Simulation summary

Calculations on vanadium disulfide (VS2) (space group R-3m, No. 166) with r²SCAN+D3(BJ) yield a cell parameter a of 3.224 angstrom, a lattice parameter c of 17.72 angstrom, a density ρ of 3.594 g/cm³, an average nearest-neighbor distance of 2.350 angstrom and a mean interatomic distance between sulfur and its 3 nearest neighbouring atoms of 2.350 angstrom.
Calculations on ZnHfBi (space group P4/nmm, No. 129) with r2SCAN yield a cell parameter a of 4.358 angstrom, a lattice parameter c of 7.044 angstrom, a density ρ of 11.24 g/cm³, an average nearest-neighbor distance of 2.893 angstrom and a mean interatomic distance between bismuth and its 9 nearest neighbouring atoms of 3.087 angstrom.
With r2SCAN, we obtain for VMoP2 (space group Imm2) a cell parameter a of 3.180 angstrom, a b-axis length of 3.196 angstrom, a lattice parameter c of 10.87 angstrom, a density ρ of 6.276 g/cm³ and an average nearest-neighbor distance of 2.412 angstrom.
Calculations on Rb2TiCl4Br2 (space group I4/mmm, No. 139) ((001)-plane biaxial strain: +2.4%) with HSE06 yield a cell parameter a of 7.496 angstrom, a lattice parameter c of 10.18 angstrom, a density ρ of 3.023 g/cm³, an average nearest-neighbor distance of 2.678 angstrom, a d_min(Cl–first shell) of 2.339 angstrom and a maximum distance from Cl to its first-shell neighbors of 2.339 angstrom.
With r2SCAN, we obtain for MgZn2O3 (space group I-4m2, No. 119) (pressure: 4 GPa) a cell parameter a of 3.210 angstrom, a lattice parameter c of 13.42 angstrom, a density ρ of 4.876 g/cm³, an average nearest-neighbor distance of 1.952 angstrom, a d_min(Zn–first shell) of 1.962 angstrom and a maximum distance from Zn to its first-shell neighbors of 1.964 angstrom.
With r2SCAN, we obtain for Pt3Au6ZnHg2 (space group Cmm2, No. 35) ((100)-plane biaxial strain: +1%) a cell parameter a of 4.037 angstrom, a b-axis length of 12.52 angstrom, a lattice parameter c of 8.217 angstrom, a density ρ of 17.87 g/cm³, an average nearest-neighbor distance of 2.775 angstrom and a d_min(Hg–first shell) of 2.833 angstrom.
Calculations on Mg3Y6Cu2Ni (space group Cmmm) with r2SCAN yield a cell parameter a of 4.921 angstrom, a b-axis length of 14.75 angstrom, a lattice parameter c of 7.975 angstrom, a density ρ of 4.544 g/cm³, an average nearest-neighbor distance of 3.046 angstrom and a d_min(Ni–first shell) of 2.926 angstrom.
With r2SCAN, we obtain for NbW4Mo (space group C2/m) (at 2 GPa) a cell parameter a of 9.526 angstrom, a b-axis length of 4.498 angstrom, a lattice parameter c of 5.491 angstrom, a density ρ of 15.95 g/cm³, an average nearest-neighbor distance of 2.741 angstrom and a d_min(Nb–first shell) of 2.746 angstrom.
With r2SCAN, we obtain for VMnGa (space group I4mm, No. 107) (uniaxial [001] strain of +0.75%) a cell parameter a of 2.960 angstrom, a lattice parameter c of 8.584 angstrom, a density ρ of 7.754 g/cm³, an average nearest-neighbor distance of 2.458 angstrom, a d_min(Ga–first shell) of 2.584 angstrom and a maximum distance from Ga to its first-shell neighbors of 2.960 angstrom.
Calculations on LaYGaAl (space group Amm2, No. 38) with r2SCAN yield a cell parameter a of 4.199 angstrom, a b-axis length of 4.517 angstrom, a lattice parameter c of 11.37 angstrom, a density ρ of 4.996 g/cm³ and an average nearest-neighbor distance of 2.899 angstrom.
Calculations on Hf4RhIn (space group P4/mmm, No. 123) ((001)-plane biaxial strain: -1.2%) with r2SCAN yield a cell parameter a of 3.213 angstrom, a lattice parameter c of 11.79 angstrom, a density ρ of 12.71 g/cm³, an average nearest-neighbor distance of 2.956 angstrom, a d_min(Hf–first shell) of 2.817 angstrom and a maximum distance from Hf to its first-shell neighbors of 3.330 angstrom.
Calculations on Pt5Au (space group P4/mmm) (at 15 GPa) with r2SCAN yield a cell parameter a of 2.762 angstrom, a lattice parameter c of 11.67 angstrom, a density ρ of 21.87 g/cm³, an average nearest-neighbor distance of 2.735 angstrom, a d_min(Pt–first shell) of 2.727 angstrom and a maximum distance from Pt to its first-shell neighbors of 2.809 angstrom.
Calculations on KAuS (space group Cmcm, No. 63) with PBEsol yield a cell parameter a of 6.251 angstrom, a b-axis length of 7.865 angstrom, a density ρ of 5.583 g/cm³ and an average nearest-neighbor distance of 2.601 angstrom. In experiments on it, a = 6.304, b = 7.85, c = 6.52 Å (diffraction, on the paper's own axes).
Calculations on Pt3Cu (space group P4/mmm, No. 123) with r2SCAN yield a cell parameter a of 2.746 angstrom, a lattice parameter c of 7.631 angstrom, a density ρ of 18.72 g/cm³, an average nearest-neighbor distance of 2.669 angstrom and a mean interatomic distance between platinum and its 12 nearest neighbouring atoms of 2.749 angstrom.
Calculations on Mg2Sc2Ni (space group I4/mmm, No. 139) with r2SCAN yield a cell parameter a of 3.206 angstrom, a lattice parameter c of 19.52 angstrom, a density ρ of 3.263 g/cm³, an average nearest-neighbor distance of 2.873 angstrom, a d_min(Ni–first shell) of 2.721 angstrom and a maximum distance from Ni to its first-shell neighbors of 2.721 angstrom.
Calculations on Mg2CoSn (space group P63/mmc) with r2SCAN yield a cell parameter a of 4.391 angstrom, a lattice parameter c of 8.658 angstrom, a density ρ of 5.197 g/cm³, an average nearest-neighbor distance of 2.682 angstrom, a d_min(Co–first shell) of 2.535 angstrom and a maximum distance from Co to its first-shell neighbors of 2.946 angstrom.
With r²SCAN+D3(BJ), we obtain for NS2O (space group P-1, No. 2) (pressure: 8 GPa) a cell parameter a of 3.578 angstrom, a b-axis length of 7.272 angstrom, a lattice parameter c of 9.611 angstrom, a density ρ of 2.805 g/cm³, an average nearest-neighbor distance of 1.530 angstrom and a d_min(O–first shell) of 1.469 angstrom.
With r2SCAN, we obtain for AlB2-type CrB2 (space group P6/mmm) (+1.5% biaxial strain in the (11-20) plane) a cell parameter a of 3.011 angstrom, a lattice parameter c of 3.102 angstrom, a density ρ of 5.072 g/cm³, an average nearest-neighbor distance of 1.921 angstrom, a d_min(Cr–first shell) of 2.316 angstrom and a maximum distance from Cr to its first-shell neighbors of 2.338 angstrom. When unstrained CrB2 (P6/mmm) is measured, the density is 5.2 g/cm³ (ceramic, bulk density). When unstrained CrB2 (hexagonal, P6/mmm) is measured, a = 2.969 Å.
With r2SCAN, we obtain for FePt2Ni (space group P4/mmm) (+0.5% biaxial strain in the (001) plane) a cell parameter a of 3.874 angstrom, a lattice parameter c of 3.619 angstrom, a density ρ of 15.43 g/cm³, an average nearest-neighbor distance of 2.651 angstrom, a d_min(Fe–first shell) of 2.651 angstrom and a maximum distance from Fe to its first-shell neighbors of 2.739 angstrom. Measurements on unstrained FePt2Ni (ferronickelplatinum, P4/mmm) find a = 3.871, c = 3.635 Å and a density of 15.39 g/cm³ (calculated from X-ray cell).
With r2SCAN, we obtain for fergusonite lutetium tantalate (space group C2/c, No. 15) ((001)-plane biaxial strain: -0.8%) a cell parameter a of 6.862 angstrom, a b-axis length of 10.74 angstrom, a lattice parameter c of 5.025 angstrom, a density ρ of 9.911 g/cm³, an average nearest-neighbor distance of 1.953 angstrom and a d_min(O–first shell) of 1.860 angstrom. When unstrained LuTaO4 (phase not stated) is measured, the density is 9.75 g/cm³.
With PBEsol, we obtain for Ca2Au2AsP (space group P3m1, No. 156) a cell parameter a of 4.314 angstrom, a lattice parameter c of 7.827 angstrom, a density ρ of 7.636 g/cm³, an average nearest-neighbor distance of 2.705 angstrom, a d_min(Ca–first shell) of 3.128 angstrom and a maximum distance from Ca to its first-shell neighbors of 3.221 angstrom.
Calculations on YRu2GeSi (space group I4mm, No. 107) with r2SCAN yield a cell parameter a of 4.197 angstrom, a lattice parameter c of 9.685 angstrom, a density ρ of 7.625 g/cm³ and an average nearest-neighbor distance of 2.530 angstrom.
With HSE06, we obtain for MgPb2S2Se (space group I4/mmm, No. 139) a cell parameter a of 4.127 angstrom, a lattice parameter c of 17.49 angstrom, a density ρ of 6.486 g/cm³ and an average nearest-neighbor distance of 2.699 angstrom.
Calculations on Al2SnSi3O11 (space group P1, No. 1) with r²SCAN+D3(BJ) yield a cell parameter a of 5.231 angstrom, a b-axis length of 5.258 angstrom, a lattice parameter c of 9.430 angstrom, a density ρ of 3.197 g/cm³ and an average nearest-neighbor distance of 1.662 angstrom.